Computed values

formula, space group, system, functional, remark, atomic volume [Å³ per atom], lab value
L12 CrNi3, Pm-3m, -, HSE12s, doubtful: the cell isn't fully relaxed, 13.7, -
CdZn2SSe2, "Cm, No. 8", +2% uniaxial strain along [100], PET-OMAD-S (machine-learned potential), -, 23.2, -
rhombohedral antimony, "R-3m, No. 166", +0.5% biaxial strain in the (11-20) plane, SevenNet-l3i5 (machine-learned potential), -, 32.3, unstrained Sb (R-3m): volume = 30.20 Å³/atom (diffraction)
Au3O2, R-3m, -, PBEsol, -, 16.0, -
HfNbRuCu, "Pmmm, No. 47", -, MACE-MPA-0 (machine-learned potential), -, 16.2, -
Al2BP3, "P3m1, No. 156", +1% uniaxial strain along [0001], rSCAN, -, 17.7, -
Ta3Ga, "P4/mmm, No. 123", -, GAM, -, 17.3, -
HfSeTe, "P3m1, No. 156", -, rVV10, -, 28.6, -
GeIBr2, "C2/m, No. 12", -, rVV10, -, 37.0, -
Pb5SSe3Te, "I4mm, No. 107", -, HISS, -, 30.0, -
BiNbO4 (bismuth niobate), "Cmc2_1, No. 36", +1.5% uniaxial strain along [010], PBEsol, -, 13.9, unstrained BiNbO4 (P-1): volume = 13.55 Å³/atom (diffraction)
AgAl3As2Te2, "P-4m2, No. 115", -1.6% biaxial strain in the (100) plane, r2SCAN, -, 26.1, -
Cd2Zr3O8, "C2/m, No. 12", -2.4% uniaxial strain along [001], PBEsol, -, 13.9, -
NbTi5C6, "P-3m1, No. 164", -, SG4, -, 10.1, -
ZrSn3SSe7, P3m1, -, rVV10, -, 26.4, -
Rb4Au4SeS3, Imm2, -, r2SCAN, -, 30.9, -